First-principles data

Q: What does r2SCAN+rVV10 give for BaHfSbP (P4/nmm)?
A: The theoretical band gap is 0.00 eV.

Q: What does HSE06 give for Cu3Sc2AlO6 (P-3m1)?
A: The theoretical band gap is 3.43 eV.

Task: estimate the r2SCAN result for aluminum oxide (Al12O17) (R3m).
Answer: theoretical band gap 3.25 eV

Task: estimate the HSE06 result for K2MgSiS4 (I-42m).
Answer: theoretical band gap 4.87 eV

Task: estimate the HSEsol result for Al32Sn15Te16Se (P-4).
Answer: theoretical band gap 0.00 eV

Q: What does r2SCAN give for aluminum chromium nitride (Al15CrN16) (P3m1)?
A: The theoretical band gap is 0.74 eV.

Q: What does r2SCANh give for CsNaSr6Nb16O32 (Pm)?
A: The theoretical band gap is 0.00 eV.

Q: What does DD-r2SCANH with spin-orbit coupling give for tetragonal SrTiO3 (I4/mcm)?
A: The theoretical band gap is 3.78 eV.
When it is measured, the band gap is 3.25 eV (perovskite, single crystal, 8 K, time-gated photoluminescence).

Q: What does HSE06 give for wurtzite GaSb (P63mc)?
A: The theoretical band gap is 0.74 eV.
Experimentally, GaSb (P63mc) has a band gap of 0.84 eV (nanostructure, monochromated valence EELS onset).

Task: estimate the HSE06 result for InGaSbAs (Pca21).
Answer: theoretical band gap 0.52 eV

Q: What does r2SCAN+rVV10 give for Bi31MoAs16S31Cl (Pm)?
A: The theoretical band gap is 0.06 eV.

Q: What does r2SCANh give for Ba23SnN8F24 (Cm)?
A: The theoretical band gap is 2.07 eV.

Task: estimate the r2SCAN result for WMoC2 (P-6m2).
Answer: theoretical band gap 0.00 eV
In experiments on it, the band gap is 0 eV (hexagonal, a metal, no gap).

Q: What does HSE06 give for SrB2Se4 (P21/c)?
A: The theoretical band gap is 3.10 eV.

Q: What does evGW0 give for Ta4Pt4In3Ga (P-43m)?
A: The theoretical band gap is 1.45 eV.

Task: estimate the HSE06 result for HgZnSi2As4 (I-4).
Answer: theoretical band gap 1.42 eV

Q: What does HSE06 give for Cs4SnF3 (I-43m)?
A: The theoretical band gap is 2.59 eV.

Q: What does HSE06+D3 give for TlGaO2(OH)2 (P21/c)?
A: The theoretical band gap is 2.77 eV.

Task: estimate the HSE06 result for lead gadolinium oxide (PbGd8O13) (C2/m).
Answer: theoretical band gap 3.14 eV

Q: What does GW (G0W0@r2SCAN) give for rock-salt MgS (Fm-3m)?
A: The theoretical band gap is 4.86 eV.

Task: estimate the HSE06 result for SiC3 (I-42d).
Answer: theoretical band gap 2.34 eV

Task: estimate the r2SCAN result for iron ruthenium germanide (FeRuGe3) (P-4c2).
Answer: theoretical band gap 0.27 eV

Task: estimate the HSE06 result for Bi2Sb3As3O12 (P-1).
Answer: theoretical band gap 4.13 eV

Q: What does HSE06 give for cesium platinum telluride (CsPt2Te3) (Pmmn)?
A: The theoretical band gap is 0.00 eV.